Simulation summary

NbP2 (space group C2/m), +0.5% biaxial strain in the (001) plane | PET-OMat-S (machine-learned potential) | volume per atom 16.4 Å^3/atom
Ca3Sn2PbSe6 (space group C2/m) | DFT-PBEsol | volume per atom 26.3 Å^3/atom
ordered ScCuSTe0.5Se0.5 (space group Cm) | MACE-MPA-0 (machine-learned potential) | volume per atom 21.2 Å^3/atom
Cs2TeBr4I2 (space group I4/mmm) | DFT-r2SCAN | volume per atom 41.0 Å^3/atom
Pb3Sn3S2Se4 (space group P-3m1), under uniaxial strain of +0.75% in the [1-100] direction | DFT-r2SCAN | volume per atom 27.5 Å^3/atom
ordered HgBe2S1.5Se1.5 (space group P3m1) | vdW-DF3-opt2 | volume per atom 19.3 Å^3/atom
W2Al (space group P-3m1) | DFT (LDA) | volume per atom 15.0 Å^3/atom
NiPt3Al8 (space group Pm-3m) | DFT-HSE06 | volume per atom 16.6 Å^3/atom
ZnHg2TeSSe (space group P21) | DFT-PBEsol | volume per atom 26.9 Å^3/atom
HgRhF6 (space group R-3) | DFT-r2SCAN | volume per atom 14.0 Å^3/atom
ordered Ta0.5Nb2.5Si (space group P-4m2) | PET-MAD-S 1.6 (machine-learned potential) | volume per atom 16.7 Å^3/atom
W4Mo (space group Fmmm), +0.8% uniaxial strain along [010] | DFT-PBEsol | volume per atom 15.7 Å^3/atom
YPdHgGe2 (space group F222) | DFT-HSE06 | volume per atom 19.7 Å^3/atom
purple plague (AuAl2) (space group Fm-3m), +2.4% biaxial strain in the (001) plane | r²SCAN-L | volume per atom 18.5 Å^3/atom [expt.: unstrained AuAl2 (Fm-3m): volume = 18.00 Å³/atom (diffraction)]
Li2TeI6 (space group P-31m) | optB88-vdW | volume per atom 35.3 Å^3/atom
NaLiHfF6 (space group P312) | DFT-PBEsol | volume per atom 12.4 Å^3/atom
Na2YScTe4 (space group P2/m) | DFT-r2SCAN | volume per atom 30.4 Å^3/atom
LiMgPtSn (space group F-43m) | DFT-HSE06 | volume per atom 16.6 Å^3/atom [expt.: volume = 16.36 Å³/atom (diffraction)]
Sn2TiSe4S2 (space group C2/m) | rVV10 | volume per atom 24.6 Å^3/atom
KInC2O6 (space group R-3) | PET-MAD-S 1.6 (machine-learned potential) | volume per atom 13.2 Å^3/atom
hcp Ni | DFT-r2SCAN | volume per atom 10.5 Å^3/atom [expt.: Ni (Fm-3m): volume = 10.94 Å³/atom (diffraction)]
MgGaAlSeS2Te (space group P1) | AM05 | volume per atom 25.7 Å^3/atom
Sn2CN4 (space group Aea2) | MS0 | volume per atom 18.8 Å^3/atom
LiPd2Au9 (space group P-3m1) | DFT-PBEsol | volume per atom 16.2 Å^3/atom
V2MoAu (space group P4/nmm) | r²SCAN-L | volume per atom 15.1 Å^3/atom
PdNi2InSb (space group P3m1) | DFT-HSE06 | volume per atom 16.3 Å^3/atom
Na2TaBiO6 (space group R3), (10-10) plane strained biaxially by +1.6% | DFT-r2SCAN | volume per atom 12.6 Å^3/atom
In2BiSbS2 (space group Cm), under uniaxial strain of -2% in the [010] direction | rVV10 | volume per atom 30.3 Å^3/atom
Li2PtO3 (space group C2/m) | r²SCAN+D3(BJ) | volume per atom 9.1 Å^3/atom
La2RhNi2 (space group Immm) | DFT-r2SCAN | volume per atom 19.5 Å^3/atom
ordered Hg0.5Cd0.5Te (space group Cm) | DFT-r2SCAN | volume per atom 35.4 Å^3/atom
TiNb2Mo3 (space group Cmm2), +3.6% biaxial strain in the (100) plane | DFT-PBEsol | volume per atom 16.8 Å^3/atom